DFT results

## Y₃GeN₃O₂ (Fmm2, no. 42), in the La₃GeN₃O₂ lattice
revTPSS results
remark: doubtful: a control may not isolate what it is meant to, or may not be quite as described
electron effective mass m*: 1.04 m0

## CdCl2-type nickel(II) chloride, -2% isotropic strain within the (0001) plane
r2SCAN+rVV10 results
remark: without LO-TO splitting
ω_max(Γ): 289 cm^-1

## wurtzite gallium(III) phosphide, +1.6% isotropic strain within the (101̄0) plane
PBE0@PBE results
calculated energy band gap: 2.6 eV
measured: GaP (P63mc): band gap = 2.19 eV (nanostructure, film, 10 K, photoluminescence excitation)

## HfTi3N4 (Pm-3m)
WC results
formation energy from the elements: -2.2 eV atom⁻¹

## ZrTiFe₄ intermetallic (P3̄m1, no. 164)
PBE results
length of lattice vector a: 4.884 Å
unit-cell parameter c: 7.929 Å

## Sb₄SeS (P3̄m1, no. 164)
PBE+D3(BJ) results
formation energy from the elements: -0.1 eV atom⁻¹

## magnesium zinc oxide (MgZnO₂) (Pm, no. 6), -0.75% isotropic strain within the (001) plane
MACE-MPA-0+D3(BJ) (machine-learned potential) results
ΔE vs. the undeformed cell: 0.734 meV/atom
avg. in-plane stress (+ = tension): -1.305 GPa

## RbCsGeF₆ (P3m1, no. 156)
PBE results
formation energy from the elements: -2.8 eV atom⁻¹

## NdS (Fm-3m), -2.4% uniaxial strain along [001]
PBEsol+U results
atomic volume: 22 A^3/atom
measured: unstrained NdS (Fm-3m): volume = 23.16 Å³/atom (diffraction)

## dhcp magnesium metal (P6₃/mmc, no. 194)
revTPSS results
DOS near EF (about ±0.2 eV): 0.431 states/eV per atom

## Ga₃PAs₂ (Imm2, no. 44)
PBEsol results
compression modulus: 74 GPa

## ScOF (R-3m)
PET-OMat-S (machine-learned potential) results
remark: without LO-TO splitting
ω_max(Γ): 520 cm^-1

## tungsten molybdenum silicide (W₂MoSi₆) (C222, no. 21), -2.4% isotropic strain within the (010) plane
LDA results
remark: without LO-TO splitting
ω_max(Γ): 463 cm^-1

## TaNb2VC3 (R3m)
r2SCAN+SOC results
remark: doubtful: it includes the strain energy of another functional's geometry
formation energy from the elements: -0.7 eV atom⁻¹

## hafnium zirconium nitride (HfZr₃N₄) (R3̄m, no. 166), in the HfTi₃N₄ lattice
PBEsol results
DOS near EF (about ±0.2 eV): 0.262 states/eV per atom

## Hg₄SSe₃ (Pm, no. 6)
PBE results
remark: without LO-TO splitting
ω_max(Γ): 227 cm^-1